{"formula": "β-Si₃N₄", "sg": "P6₃/m", "xc": "rSCAN", "remark": "doubtful: it includes the strain energy of another functional's geometry", "energy difference ΔE with respect to the Fd3̄m phase [meV atom⁻¹]": -157.4}
{"formula": "FeLa₂BiO₆", "sg": "R3̄", "case": "uniaxially strained by +1.6% along [11̄00], zero transverse strain", "xc": "DFT (PBEsol)", "highest spin magnetic moment among all atomic sites [μ_B]": 3.753, "elastic strain energy [meV atom⁻¹]": 2.534, "uniaxial stress σ (positive in tension) [GPa]": 3.642}
{"formula": "IrCo₂Si₆", "sg": "P3̄m1", "xc": "r2SCAN meta-GGA", "average DOS within approximately ±0.2 eV of the Fermi level [states/eV per atom]": 0.285}
{"formula": "dhcp Cu", "xc": "PET-OMat-S (machine-learned potential)", "V/N [A^3/atom]": 11.8, "experiment": "Cu (Fm-3m): volume 11.81 Å³/atom (diffraction)"}
{"formula": "ordered In₀.₅Ga₀.₅N", "sg": "Cm", "case": "-3% uniaxial strain parallel to [001]", "xc": "DFT (PBEsol)", "conduction-band effective mass [m_e]": 0.08}
{"formula": "ordered Fe₂As₀.₅P₀.₅", "sg": "P2₁/m", "case": "FM spin arrangement", "xc": "r2SCAN meta-GGA", "average DOS within approximately ±0.4 eV of the Fermi level [states/eV per atom]": 0.856, "spin polarization near E_F [%]": -39.78, "highest spin magnetic moment among all atomic sites [μ_B]": 2.727}
{"formula": "ordered AlP₀.₇₅As₀.₂₅", "sg": "Cm", "xc": "DFT (PBE)", "V/N [A^3/atom]": 21.5}
{"formula": "HgSiSe₃", "sg": "Cm", "case": "pressure: 1.5 GPa", "xc": "optB86b-vdW", "theoretical energy gap [eV]": 0.00}
{"formula": "Se", "sg": "P3₁21", "case": "(0001)-plane biaxial strain: -1.6%", "xc": "SevenNet-l3i5+D3(BJ) (machine-learned potential)", "elastic strain energy [meV atom⁻¹]": 1.559, "⟨σ_∥⟩ (tension positive) [GPa]": -0.631}
{"formula": "TiNbRu2", "sg": "Fm-3m", "xc": "DFT (PBEsol)", "V/N [A^3/atom]": 14.8}
{"formula": "olivine-type LiFeAsO₄", "xc": "DFT (PBEsol)", "net magnetization [Bohr magnetons per atom]": 0.57}
{"formula": "Heusler MnCo2Sb", "sg": "Fm-3m", "xc": "DFT (PBE)", "V/N [A^3/atom]": 13.6}
{"formula": "ZrSi₃O₈", "sg": "Fmm2", "case": "-2% uniaxial strain parallel to [001]", "xc": "rigid-ion Morse (force field)", "V/N [A^3/atom]": 21.1}
{"formula": "Hf₂ZrNbN₄", "sg": "P6̄m2", "xc": "DFT (PBEsol)", "V/N [A^3/atom]": 11.2}
{"formula": "ordered Sn₀.₂₅Ge₀.₇₅Se", "case": "2D sheet", "xc": "PBE+SOC", "harmonic average of the effective mass of holes over crystal directions [m_e]": 0.209}
{"formula": "W₅Mo₂", "sg": "Fmmm", "case": "+1.2% uniaxial strain parallel to [010]", "xc": "r2SCAN meta-GGA", "distance from W to its farthest first-shell neighbor [angstrom]": 2.760, "average Poisson strain [%]": -0.340}